With DFT (LDA), we obtain for YGa2 in P6/mmm (-3% uniaxial strain along [0001]) an electronic DOS in a window of about ±0.2 eV centered on the Fermi energy of 0.501 states/eV per atom, a mean magnitude of the group velocity on the Fermi surface of 5.725 10⁵ m/s and a longitudinal stress in uniaxial tension (+) or compression (−) of -0.597 GPa. With optB86b-vdW, we obtain for Pb2Co3Fe3C2 in Pmmm (+1.5% (100) biaxial strain) an electronic DOS in a window of about ±0.2 eV centered on the Fermi energy of 1.011 states/eV per atom, a spin polarization around the Fermi energy of -14.56 % and a maximum spin magnetic moment on a single atom of 1.574 Bohr magnetons. With DFT-PBE, we obtain for YHF in F-43m (4 GPa) an electronic DOS in a window of about ±0.2 eV centered on the Fermi energy of 0.405 states/eV per atom and a mean magnitude of the group velocity on the Fermi surface of 4.446 10⁵ m/s. Calculations on GaRuLa2O6 in I4/m with DFT-r2SCAN yield an electronic DOS in a window of about ±0.2 eV centered on the Fermi energy of 0.368 states/eV per atom, a spin polarization around the Fermi energy of -99.99 % and a maximum spin magnetic moment on a single atom of 0.776 Bohr magnetons. With DFT-r2SCAN, we obtain for W in Im-3m an electronic DOS in a window of about ±0.2 eV centered on the Fermi energy of 0.392 states/eV per atom, a mean magnitude of the group velocity on the Fermi surface of 8.738 10⁵ m/s, a direction-averaged Drude plasma frequency of 7.652 eV and a bulk resistivity × MFP, directional mean of 8.697 10⁻¹⁶ Ω m². In the lab, it shows a plasma energy of 6.2 eV (295 K, Drude fit). In the lab, W (Im-3m) shows a product of resistivity and mean free path of 10.1 10⁻¹⁶ Ω m² (film, by Fuchs' model, Fuchs-Sondheimer fit of resistivity against thickness). Calculations on BiZnHgBr in P3m1 with LAK yield an electronic DOS in a window of about ±0.2 eV centered on the Fermi energy of 0.171 states/eV per atom and a mean magnitude of the group velocity on the Fermi surface of 3.322 10⁵ m/s. With DFT-PBE, we obtain for Sn2GePb in P3m1 an electronic DOS in a window of about ±0.2 eV centered on the Fermi energy of 0.157 states/eV per atom. With DFT-PBEsol, we obtain for NbTa4N5 in P-6m2 an electronic DOS in a window of about ±0.2 eV centered on the Fermi energy of 0.047 states/eV per atom. With DFT-r2SCAN, we obtain for AuNaAs in P63/mmc an electronic DOS in a window of about ±0.2 eV centered on the Fermi energy of 0.558 states/eV per atom. With DFT-PBEsol, we obtain for Ru2SrBaO6 in Amm2 an electronic DOS in a window of about ±0.2 eV centered on the Fermi energy of 0.632 states/eV per atom. With DFT-r2SCAN, we obtain for ReC2 in P63/mmc an electronic DOS in a window of about ±0.2 eV centered on the Fermi energy of 0.373 states/eV per atom. Calculations on Mn6InGaC2 in P4/mmm (+1.5% biaxial strain in the (001) plane) with DFT-PBE yield an electronic DOS in a window of about ±0.2 eV centered on the Fermi energy of 0.895 states/eV per atom, a spin polarization around the Fermi energy of -35.49 %, a maximum spin magnetic moment on a single atom of 2.439 Bohr magnetons, an energy relative to the unstrained structure of 6.961 meV/atom and an average of the two in-plane principal stresses (tension taken as positive) of 5.394 GPa.